Simulation summary

Calculations on Co₂NbTa (space group P2₁/m) with DFT-r2SCAN yield a length of lattice vector a of 4.986 Å, a lattice parameter b of 3.927 Å, a unit-cell edge length c of 6.061 Å, a theoretical density of 11.51 g cm⁻³, a mean nearest-neighbor separation of 2.526 Å and a β angle of the conventional unit cell of 107.7 deg.
Calculations on stannite HgCu₂GeS₄ (space group I4̄2m) (+1% uniaxial strain along [100]) with r2SCAN+D3(BJ)+SOC yield a strain energy of 0.309 meV/atom and a tension-positive uniaxial stress of 0.512 GPa.
With DFT-HSE06, we obtain for Zn₆MgS₆Se (space group R3m) a volume of 20.8 Å³ per atom.
With DFT-r2SCAN, we obtain for SnAl₂BaO₆ (space group P4/mmm) (at 12 GPa) a relative change in volume ΔV/V0 of -5.547 %.
With PBEsol+SOC, we obtain for NiPt₉Mg₂ (space group P4/mmm) a density of electronic states g(E) within roughly 0.4 eV on either side of the Fermi level of 0.979 states/eV per atom.
Calculations on GeF₄ (space group I4̄3m) with HSE06+BSE yield a median photon energy hν for optical transitions of 12.68 eV.
With PET-OMat-S (machine-learned potential), we obtain for MnB4 (space group Immm) a volume of 7.3 Å³ per atom. Experiment gives MnB4 (C2/m) a volume of 7.33 Å³/atom (diffraction).
With OFR2, we obtain for Au₂Si (space group Fm3̄m) a density of electronic states g(E) within roughly 0.2 eV on either side of the Fermi level of 0.360 states/eV per atom and a ⟨vF⟩ of 11.62 10⁵ m/s.
Calculations on ilmenite-type ZnTiO3 (space group R-3) (+1% uniaxial strain along [0001]) with DFT-HSE06 yield a volume of 10.4 Å³ per atom.
Calculations on Al₃Au₃Zr₂Sc (space group Amm2) (+2% biaxial strain in the (001) plane) with DFT-r2SCAN yield a maximum first-shell bond length around zirconium of 3.575 Å and a relative change in the (001) interplanar spacing of -1.854 %.
Calculations on CdMnTe2 (space group Cm) (+1% biaxial strain in the (001) plane) with DFT-r2SCAN yield a volume of 33.8 Å³ per atom.
With DFT-r2SCAN, we obtain for Cd₄OTe₃ (space group P3m1) a formation energy per atom of -0.53 eV/atom.